Calculated properties

HgZnI₄ (P4̄m2, tetragonal), uniaxial strain ∥ [100]: -0.8% by PBE+D3 → computed energy band gap 1.60 eV
NbTiSi₄ (Amm2, orthorhombic), under biaxial strain of -1.5% in the (001) plane by MACE-MPA-0 (machine-learned potential) → atomic volume 14.3 A^3/atom
SnMgO₃ (P4mm, tetragonal) by GW (G0W0@PBE) → computed Eg (direct) 2.956 eV
TaTiO₄ (P4̄m2, tetragonal) by PET-OMat-S (machine-learned potential) → atomic volume 10.4 A^3/atom
ScGaN2 (P3m1) by PBEsol → lowest optical phonon frequency at Γ (imaginary shown as negative) 144.8 cm-1, relative permittivity εr (electronic contribution, averaged over directions) 6.610
Al₂LuLaO₆ (R32, rhombohedral), under biaxial strain of -1.2% in the (0001) plane by HSE06@PBE → computed Eg (direct) 7.003 eV
V₂GdLaO₆ (P4/mmm, tetragonal) by PBE+U (remark: not the ground state) → highest spin magnetic moment among all atomic sites 6.899 Bohr magnetons
Al₃Cu₃AgPt₅ (P2/m, monoclinic) by RPBE → electronic DOS in a window of about ±0.4 eV centered on the Fermi energy 0.219 states/eV per atom
Sn2GeSi (Pmm2) by PBEsol (remark: doubtful) → electronic DOS in a window of about ±0.2 eV centered on the Fermi energy 0.081 states/eV per atom
NiCuRu (P3m1, trigonal) by PET-OMat-S (machine-learned potential) → shear modulus (VRH average) 91.98 GPa, Young's modulus (Voigt–Reuss–Hill average) 238.9 GPa, c11 361.1 GPa, c12 138.3 GPa, c13 112.8 GPa, c33 335.8 GPa
MgSrSe₂ (R3̄m, rhombohedral), (0001)-plane biaxial strain: -2.25%, cell clamped out of plane by PBEsol → computed Eg (direct) 2.493 eV
cadmoselite (CdSe) by PBE → atomic volume 30.1 A^3/atom; vs experiment: volume 28.05 Å³/atom (diffraction)
MoWO₆ (Fm3̄m, cubic), under biaxial strain of +1.2% in the (001) plane by r2SCAN → atomic volume 14.0 A^3/atom
In₂YbSb₂ (P3̄m1, trigonal) by PBEsol → D_calc 7.177 g/cm³, mean nearest-neighbour distance 2.997 Å, cell length a 4.497 Å, c-axis lattice parameter 8.536 Å, average of the 4 shortest interatomic distances from the In site 3.073 Å
Ga₂InScO₆ (P3m1, trigonal), under biaxial strain of +1% in the (0001) plane by PBE → computed Eg (direct) 1.840 eV
ScK₃Cl₆ (Fm3̄m, cubic) by PBEsol (remark: doubtful) → electron band mass 2.24 mₑ
AlCoNb₂S₂ (Pm, monoclinic), uniaxial [100] strain of -1.5%, laterally clamped by LDA → computed energy band gap 0.00 eV
CdPbS₂ (P3m1, trigonal), cell parameters taken from PbCdSe₂ by WC → computed energy band gap 1.25 eV
HgZnSTe (P3m1) by r2SCAN → E_f -0.36 eV per atom
Ga₃Mn₅ (P6₃/mcm, hexagonal) by PET-OMat-S (machine-learned potential) → c44 38.72 GPa, isotropic Poisson ratio (VRH) 0.271, longitudinal sound speed in the polycrystalline material 4.258 km s⁻¹, polycrystalline transverse sound velocity 2.386 km s⁻¹, elastic-constant Debye temperature TD 328.0 K
cubic Si₃N₄ by PBE → electron band mass 0.38 mₑ; vs experiment: Si3N4 (amorphous): electron mass 0.5 m_e (film, approximate value)
BSb, 2D slab by LAK (remark: without LO-TO splitting) → maximum zone-center phonon frequency (no LO-TO splitting) 724 cm-1
InScN₂ (Imma, orthorhombic) by PBE (remark: doubtful) → orientationally averaged effective hole mass (harmonic average) 0.591 mₑ
Ta₂N (P6₃/mmc, hexagonal) by LAK (remark: doubtful: it includes the strain energy of another functional's geometry) → E_f -0.74 eV per atom; vs experiment: Ta2N (hexagonal L'3, P63/mmc): formation enthalpy -64.7 kcal/mol (298 K)